| Formula | Space group | System | Method | Remark | Electron affinity (EA) [eV] | measured |
|---|---|---|---|---|---|---|
| In2PSb | R3m | (11-20)-oriented surface, 4.4 Å slab | PBE | - | 3.63 | - |
| stishovite (SiO2) | P42/mnm | (001) surface, 4.0 Å film | HSE06@PBE | - | 4.38 | SiO2 (amorphous): electron affinity = 0.9 eV (298 K) |
| KCl (muriate of potash) | - | (110)-oriented surface, 11.3 Å slab | HSE06 | - | 1.25 | KCl (Fm-3m): electron affinity = 0.6 eV (published photoelectric threshold minus luminescence-excitation gap) |
| BaTlSiH | P3m1 | (11-20)-oriented surface, 4.5 Å slab | PBEsol | - | 3.35 | - |
| InGaAsSb | R3m | (11-20) surface, 4.3 Å film | PBEsol | - | 3.75 | - |
| Rb3BrI2 | P4/mmm | (110)-oriented surface, 12.1 Å slab | PBEsol | - | 1.75 | - |
| As2O3 (arsenious oxide) | P21/c | freestanding sheet, 1-layer | HSE06@PBE | - | 1.85 | - |
| Hf2ZrS6 | C2/m | freestanding sheet, 1-layer | HSE06@PBE | - | 4.81 | - |
| wurtzite carborundum | - | (10-10)-oriented surface, 13.3 Å layer with hydrogen surface passivation | HSE06 | - | 1.99 | - |
| TlBiCl4 | Cmmm | (010)-oriented surface, 10.1 Å slab | PBEsol | - | 4.64 | - |
| Ga4Se3S | - | freestanding sheet | PBEsol | doubtful | 3.90 | - |
| Si (elemental silicon) | - | (111)-oriented surface, 9.4 Å layer with hydrogen surface passivation | PBEsol | - | 3.79 | - |
| SnGeSb4Te8 | C2/m | freestanding sheet, number of layers: 2 | HSE06@PBE | - | 4.07 | - |
| TlSe (thallium monoselenide) | I4/mcm | (101)-oriented surface, 7.8 Å slab | LDA | doubtful: the cells may differ in a second way, such as a distortion that only some of them made, so their differences needn't come from the stated change | 4.50 | - |
| In3GaTe4 | I-42m | (100)-oriented surface, 8.3 Å slab | r2SCAN | - | 4.59 | - |
| ScInN2 | R-3m | (10-10)-oriented surface, 3.8 Å slab | PBEsol | - | 4.02 | - |
| AlN | F-43m | (110) surface, 15.6 Å film | LDA | - | 3.25 | AlN (phase not stated): electron affinity = 1.9 eV (clean surface, approximate) |
| Ga4AlSb5 | R3m | (11-20)-oriented surface, 8.7 Å slab | PBE+D3 | - | 3.77 | - |
| Tl3AsSe2S | Cm | (010)-oriented surface, 9.6 Å slab | PBEsol | - | 3.60 | - |
| LiF (lithium fluoride) | - | (110)-oriented surface, 15.6 Å slab | r2SCAN | - | 0.61 | LiF (Fm-3m): electron affinity = 1 eV (nanostructure, 15 nm nanocrystalline film on Si(001), not epitaxial, (e) |
| Ga2SeS | P3m1 | sheet, 3 layers | PBE+D3(BJ) | doubtful | 4.10 | - |
| Bi2SSe2 | R-3m | freestanding sheet, number of layers: 2 | HSE06@PBE | - | 4.92 | - |
| Cd2MgZnCl8 | - | freestanding sheet | LDA | - | 4.34 | - |
| Pb3S2Se | P-3m1 | (10-10)-oriented surface, 11.0 Å slab | PBEsol | - | 4.14 | - |
| CaAsTe3 | R-3 | freestanding sheet, number of layers: 2 | LDA | - | 5.08 | - |
| Si4H | - | freestanding sheet, Cl substituted for the outermost H atoms | optB86b-vdW | - | 4.96 | - |
| CaI2 (calcium diiodide) | Pnnm | (001)-oriented surface, 11.4 Å slab | HSE06@PBE | - | 1.96 | - |
| GaAl4As5 | R3m | (11-20)-oriented surface, 4.1 Å slab | PBE | - | 3.69 | - |
| BiSbTe3 | C2/m | freestanding sheet, 1-layer | LDA | - | 4.58 | - |
| YSc2N3 | C2/m | (010)-oriented surface, 9.9 Å slab | r2SCAN | - | 2.01 | - |
| MgZn2O3 | Imm2 | (010)-oriented surface, 19.4 Å slab | LDA | - | 4.93 | - |
| WMoSe2Te2 | Pm | freestanding sheet, number of layers: 3 | rev-vdW-DF2 | doubtful | 4.09 | - |